Fr2MoAgBr6 (space group Fm-3m)
functional: r²SCANh
mean atomic volume: 33.1 Å³ per atom

AgAlS2 (space group P-4m2), at 1 GPa
functional: r2SCAN meta-GGA
mean atomic volume: 20.9 Å³ per atom
measured: AgAlS2 (P3m1) at ambient pressure: volume 18.14 Å³/atom (diffraction)

VW (space group Pm-3m)
functional: DFT-LDA
mean atomic volume: 13.8 Å³ per atom

TiZrGe (space group I4/mmm)
functional: PET-OMat-S (machine-learned potential)
mean atomic volume: 18.2 Å³ per atom

Ag2CaBaAs2 (space group P-3m1), (11-20) biaxial strain, ε = +2%
functional: PET-MAD-S 1.6 (machine-learned potential)
mean atomic volume: 25.6 Å³ per atom

In4TeSe2S (space group Cm), -4.5% biaxial strain in the (100) plane
functional: PET-MAD-S 1.6+D3(BJ) (machine-learned potential)
mean atomic volume: 28.2 Å³ per atom

CdPb2SeS2 (space group C2/c)
functional: DFT (PBEsol)
remark: doubtful: it relaxed to a cell whose proportions differ from the given one's by over 8%
mean atomic volume: 24.6 Å³ per atom

VNi6Bi (space group P4/mmm), -2% biaxial strain in the (001) plane
functional: DFT (PBEsol)
mean atomic volume: 11.9 Å³ per atom

SnAu (space group I4/mmm)
functional: SG4
mean atomic volume: 22.3 Å³ per atom
measured: SnAu (P63/mmc): volume 22.35 Å³/atom (diffraction)

Re3N (space group P-6m2)
functional: HSE06 hybrid DFT
mean atomic volume: 12.0 Å³ per atom

PdNiMg2 (space group Fm-3m)
functional: r2SCAN meta-GGA
mean atomic volume: 14.8 Å³ per atom

BiTeBr (space group P2_1/m)
functional: rVV10
remark: doubtful: it relaxed to a cell whose proportions differ from the given one's by over 8%
mean atomic volume: 36.6 Å³ per atom